Within DFT (PBEsol), Au₆CSi₂ (P-62m, #189) (at a pressure of 8 GPa) is found to have a volume of 15 Å³ per atom. ordered In₀.₇₅Ga₀.₂₅Te₀.₅S₀.₅ (P3m1, #156) (-0.75% biaxial strain parallel to (0001)) was studied in r²SCAN+D3(BJ), where its volume equals 29 Å³ per atom. Ge4STe3 (Pm) (+1% uniaxial strain along [001]) was studied in rev-vdW-DF2, where its volume equals 27 Å³ per atom. Within MACE-MPA-0 (machine-learned potential), Ti₆IrAg (Pm-3, #200) is found to have a volume of 16 Å³ per atom. Within PBE+D3(BJ), ordered Ga₀.₅Al₀.₅As₀.₅Sb₀.₅ (P3m1, #156) is found to have a volume of 26 Å³ per atom. Within PET-MAD-S 1.6 (machine-learned potential), ScAgC₂ (P4/nmm, #129) is found to have a volume of 13 Å³ per atom. TaReMoP₃ (Amm2, #38) was studied in optB88-vdW, where its volume equals 15 Å³ per atom. Within SevenNet-l3i5 (machine-learned potential), Pb₃ZrSn₂O₉ (P4/mmm, #123) is found to have a volume of 14 Å³ per atom. Within DFT (PBEsol), PtAl₃ (P4/mmm, #123) is found to have a volume of 15 Å³ per atom. Within MACE-MPA-0 (machine-learned potential), ordered In₀.₂₅Ga₀.₇₅N (R3m, #160) is found to have a volume of 13 Å³ per atom. ordered SrZr₀.₅Ti₀.₅O₃ (I4/m, #87) was studied in rigid-ion Morse (force field), where its volume equals 13 Å³ per atom. Zr₂CSn MAX phase (P6₃/mmc, #194) was studied in DFT (PBE), where its volume equals 18 Å³ per atom. Ta₂NbSi₆ (C222, #21) was studied in PET-MAD-S 1.6 (machine-learned potential), where its volume equals 14 Å³ per atom. NbW₃Se₄Te₄ (P3m1, #156) was studied in rVV10, where its volume equals 24 Å³ per atom. MnFeCo (I4mm, #107) (-2% uniaxial deformation along [110]) was studied in MACE-MPA-0 (machine-learned potential), where its volume equals 11 Å³ per atom. Within MACE-MPA-0 (machine-learned potential), ordered In₀.₆Al₀.₄P (R3m, #160) (+2.4% uniaxial deformation along [0001]) is found to have a volume of 24 Å³ per atom. Measurements on CuBiS2 (Pnma) find a volume of 21.85 Å³/atom (diffraction). Within DFT (PBEsol), CuBiS2 (R-3m) is found to have a volume of 19 Å³ per atom. AuCuIn₂O₄ (C2/m, #12) (-1.6% uniaxial deformation along [100]) was studied in DFT (PBEsol), where its volume equals 14 Å³ per atom. Within PET-OMat-S (machine-learned potential), La₂TiFeO₆ (P4/mmm, #123) is found to have a volume of 12 Å³ per atom. Within PET-MAD-S 1.6 (machine-learned potential), CuSbTe2 (R3m) is found to have a volume of 32 Å³ per atom. Experimentally, unstrained NiSi2 (Fm-3m) has a volume of 13.17 Å³/atom (diffraction). CaF2-type NiSi₂ (+1.5% biaxial strain parallel to (111)) was studied in r2SCAN meta-GGA, where its volume equals 13 Å³ per atom. Experimentally, Re3B (Cmcm) has a volume of 12.21 Å³/atom (diffraction). Re3B (Cmcm) was studied in DFT (PBEsol), where its volume equals 12 Å³ per atom. VSiC₂ (P3m1, #156) was studied in DFT (PBEsol), where its volume equals 11 Å³ per atom. Within r2SCAN meta-GGA, W₂MoC₃ (P-6m2, #187) is found to have a volume of 10 Å³ per atom. Within DFT (PBEsol), InAlO3 (R32) (+1.5% uniaxial strain along [1-100]) is found to have a volume of 11 Å³ per atom. rock-salt LaO (Fm-3m) was studied in PET-OMat-S (machine-learned potential), where its volume equals 17 Å³ per atom. In the lab, Cs2SnI6 (Fm-3m) shows a volume of 43.67 Å³/atom (293 K, diffraction). Within DFT-LDA, Cs₂SnI₆ double perovskite is found to have a volume of 41 Å³ per atom. Within PET-OMat-S (machine-learned potential), Pd₃Te (Fm-3m, #225) is found to have a volume of 17 Å³ per atom. ordered Mg₀.₂₅Zn₀.₇₅O (Pmm2, #25) was studied in rigid-ion Morse (force field), where its volume equals 12 Å³ per atom. PbZnSnSe₄ (I-4, #82) was studied in PET-MAD-S 1.6+D3(BJ) (machine-learned potential), where its volume equals 31 Å³ per atom. In experiments on KO3Cl (P21/m), the volume is 17.05 Å³/atom (diffraction). monoclinic KO₃Cl (P2₁/m, #11) was studied in DFT (PBEsol), where its volume equals 17 Å³ per atom. Within rev-vdW-DF2, AlHfGeN (P-6m2, #187) (at a pressure of 1.5 GPa) is found to have a volume of 18 Å³ per atom.